Crystal & Space group & Case & Theory & Calculated direct gap E_g,dir [eV] & experiment \\
\hline
SrCuSF & P4/nmm & - & SG4 & 1.404 & band gap 3.1 eV \\
FrTl2Cl3 & #139 & (100)-oriented surface, film thickness 9.4 Å & N12-SX & 4.410 & - \\
BeZnS2 & #8 & (010)-oriented surface, film thickness 5.4 Å & HISS & 3.987 & - \\
Ga2STe2 & #44 & (100)-oriented surface, film thickness 8.2 Å & HSEsol+SOC & 2.290 & - \\
BaCuBi & #109 & (110)-oriented surface, film thickness 10.0 Å & HSE & 0.786 & - \\
magnesium iodide & #156 & sheet, 4-layer & evGW0@r2SCAN & 6.258 & - \\
La2LuScO6 & #187 & (11-20)-oriented surface, film thickness 7.5 Å & HISS & 4.850 & - \\
ZrGe2O6 & #162 & - & DFT-LDA & 3.671 & - \\
MgHg2ZnS4 & #160 & (11-20)-oriented surface, film thickness 10.1 Å & HISS & 2.710 & - \\
Hg2Zn3Se4Te & #160 & (010)-oriented surface, film thickness 4.2 Å & HSE03 & 2.314 & - \\
Na3Sr3Sb2Bi & #189 & (10-10)-oriented surface, film thickness 21.3 Å & HSEsol+SOC & 0.630 & - \\
Ag2TeCl6 & R-3 & sheet, 1 layer & PBEsol+D3(BJ) & 2.064 & - \\
BaPdS2 & - & (110) film, thickness ≈ 11 Å, Ca substituted for the outermost Ba & HSEsol & 1.616 & - \\
Mg2Zn3Te5 & #119 & (100)-oriented surface, film thickness 6.6 Å & HSE & 2.551 & - \\
CaAs2 & #62 & (010)-oriented surface, film thickness 7.6 Å & HSE & 1.450 & - \\
NaAgF2 & R-3m & - & HISS+SOC & 5.940 & - \\